## TiNb₂Al (Ama2)
r²SCAN results
average volume per atom: 17.2 Å³ per atom

## CaMgSn2Sb4 (R-3m)
r2SCAN+rVV10 results
average volume per atom: 28.6 Å³ per atom

## GaSCl (P2₁3)
r²SCAN results
average volume per atom: 25.5 Å³ per atom

## AlNb3O6 (P6322)
HSE results
average volume per atom: 10.8 Å³ per atom

## thallium(I) dihydrogen phosphate (P-1)
r2SCAN+rVV10 results
average volume per atom: 12.6 Å³ per atom
expt.: volume = 12.98 Å³/atom (180 K, diffraction)

## Rb₃KLi₂Fe₂F₁₂ (P4/nmm)
r²SCAN results
average volume per atom: 13.5 Å³ per atom

## Pd₃Te₂ (R32), non-spin-polarized
r²SCAN results
average volume per atom: 21.5 Å³ per atom

## CuBeGaSe₃ (Cm)
HSE results
average volume per atom: 20.3 Å³ per atom

## Mn₃Al₃Si₂N₈ (P3m1)
r²SCAN results
average volume per atom: 10.7 Å³ per atom

## Co3ScO6 (C2/m)
r²SCAN results
average volume per atom: 9.9 Å³ per atom

## AgTi₆Nb₃O₂₀ (C2)
HSE results
average volume per atom: 12.2 Å³ per atom

## TiV₂N₃ (R-3m)
r²SCAN results
average volume per atom: 8.8 Å³ per atom

## Mg2Si3O8 (C2/m)
r²SCAN results
average volume per atom: 9.0 Å³ per atom

## AlSnO2(BO3) (Cmc21)
r²SCAN results
average volume per atom: 10.1 Å³ per atom

## sodium cuprate(III) (C2/m)
r2SCAN+rVV10 results
average volume per atom: 11.1 Å³ per atom
expt.: volume = 11.45 Å³/atom (diffraction)

## Sc₂Tc₃Ni (R-3m)
r²SCAN results
average volume per atom: 16.0 Å³ per atom

## Ca2AuN (Cmcm)
r²SCAN results
average volume per atom: 19.6 Å³ per atom
expt.: volume = 19.89 Å³/atom (diffraction)

## In16O17 (Cm)
r²SCAN results
average volume per atom: 18.0 Å³ per atom

## Hf₃TaPbBi₃ (R3)
r²SCAN results
average volume per atom: 23.1 Å³ per atom

## Ba4PbZr2PoO12 (R3)
r2SCANh results
average volume per atom: 15.4 Å³ per atom

## LiAlSi (F-43m)
r²SCAN results
average volume per atom: 17.3 Å³ per atom
expt.: volume = 17.38 Å³/atom (diffraction)

## Se₈S (C2)
r2SCAN+rVV10 results
average volume per atom: 26.7 Å³ per atom

## CdZnSeS (R3m)
r²SCAN results
average volume per atom: 23.9 Å³ per atom

## KNa₅AlAs₃ (P-1)
r²SCAN results
average volume per atom: 24.4 Å³ per atom

## aluminium phosphide (Ima2)
r²SCAN results
average volume per atom: 23.2 Å³ per atom

## Ca₃Sc₄O₈ (Cmcm)
r²SCAN results
average volume per atom: 12.2 Å³ per atom

## CoBe₄Si (F-43m)
r²SCAN results
average volume per atom: 8.3 Å³ per atom

## ZrNb₁₃N (P4/nmm)
r²SCAN results
average volume per atom: 17.3 Å³ per atom

## Ta₂AsTe (P-6m2)
r2SCAN+rVV10 results
average volume per atom: 19.1 Å³ per atom

## CaSc₃O₂N₂ (Cmmm)
r²SCAN results
average volume per atom: 11.7 Å³ per atom

## Ti₃O₄ (Pnma)
r2SCAN+U results
average volume per atom: 9.5 Å³ per atom

## Ni₂Ge₃O₈ (C2/m)
r2SCAN+U results
average volume per atom: 10.2 Å³ per atom